Simulation summary

Crystal & Symmetry & Case & Theory & Result & observed \\
\hline
MgRb₂Br₂Cl₂ & I4/mmm, no. 139 & - & r2SCAN+rVV10 & ρ 3.38 g/cc; E_compound − E_competing phases -10 meV/atom; cohesive energy (E_coh) 3.42 eV atom⁻¹ & - \\
ScSeI & P3m1 & - & r2SCAN+rVV10 & ρ 4.69 g/cc; cohesive energy (E_coh) 4.49 eV atom⁻¹ & - \\
Al₆Pt₅Y₃ & C2/m, no. 12 & - & DFT (r2SCAN) & volume per atom 18 Å³ per atom & - \\
Al₂CuLiSe₄ & Pc, no. 7 & - & DFT (r2SCAN) & r2SCAN electronic dielectric constant 5.65 & - \\
Mo₃S₄ & P1̄, no. 2 & - & DFT (r2SCAN) & volume per atom 16 Å³ per atom & Mo3S4 (R-3): volume 18.99 Å³/atom (diffraction) \\
CsNaCo4As4 & I4mm & - & DFT (r2SCAN) & volume per atom 20 Å³ per atom & - \\
Zr2NiIn8 & P4/mmm & no spin & DFT (r2SCAN) & formation energy -0.3 eV atom⁻¹ & - \\
SrPa2O6 & C2/c & - & DFT (r2SCAN) & formation energy -3.8 eV atom⁻¹ & - \\
NaGeB₃ & Cmcm, no. 63 & - & a fit to the RPA's screening (on r2SCAN's bands) & screening wave vector 1.26 Å⁻¹ & - \\
La₃Ca₃Sb₄ & I4mm, no. 107 & - & DFT (r2SCAN) & volume per atom 33 Å³ per atom & - \\
BiAuNa & P4/nmm, no. 129 & - & DFT (r2SCAN) & volume per atom 26 Å³ per atom & - \\
Sn₆Au₃Nd₂ & I4mm, no. 107 & - & DFT (r2SCAN) & ρ 9.52 g/cc; E_compound − E_competing phases 53 meV/atom; density of states at the Fermi level 0.38 per eV per atom & - \\
Zr4NiAg & I422 & - & DFT (r2SCAN) & formation energy -0.1 eV atom⁻¹ & - \\
RuMnP & P6̄2m, no. 189 & - & DFT-PBE & ρ 7.84 g/cc; E_compound − E_competing phases 15 meV/atom; cohesive energy (E_coh) 5.20 eV atom⁻¹; density of states at the Fermi level 0.61 per eV per atom & - \\
CsPbAs & P63mc & - & r2SCAN+rVV10 & formation energy -0.5 eV atom⁻¹ & - \\
CrBa₂P₂ & Ibam, no. 72 & - & r2SCAN+rVV10 & net spin moment 0.0 Bohr magnetons per atom & - \\
AlCuNi₂ & Fm3̄m, no. 225 & - & DFT (r2SCAN) & ρ 7.67 g/cc; E_compound − E_competing phases 24 meV/atom; cohesive energy (E_coh) 4.56 eV atom⁻¹; density of states at the Fermi level 0.52 per eV per atom & - \\
vanadium monoxide (VO) & Pm3̄m, no. 221 & - & DFT-PBE & shear modulus G 152 GPa; E-modulus 381 GPa & - \\
MnLiN & P4/nmm, no. 129 & - & DFT (r2SCAN) & largest local moment 3.37 μB; saturation magnetic polarisation J_s 0.00 T; FM stabilisation energy against the most favourable competing order -733 meV per magnetic atom & - \\
Zn₂CaAs₂ & P3̄m1, no. 164 & - & HSEsol & net spin moment 0.0 Bohr magnetons per atom & - \\
nickel(II) selenide (NiSe) & Pca2₁, no. 29 & - & DFT (r2SCAN) & degree of spin polarisation of a current flowing in the best direction 0.0 %; maximal altermagnetic spin-splitting energy 0.00 eV; mean altermagnetic band splitting 0.000 eV; altermagnetic (AM) stabilisation energy ΔE = min(E_non-AM) − min(E_AM) -35.1 meV per magnetic atom & - \\
Be₆Li & P6̄m2, no. 187 & - & DFT (r2SCAN) & shear modulus G 87 GPa; E-modulus 201 GPa & - \\
Ba2PtTe & Fm-3m & - & r2SCAN+rVV10 & formation energy -1.3 eV atom⁻¹ & - \\
CrRu₂Ge & Fm3̄m, no. 225 & - & DFT (r2SCAN) & net spin moment 0.0 Bohr magnetons per atom & - \\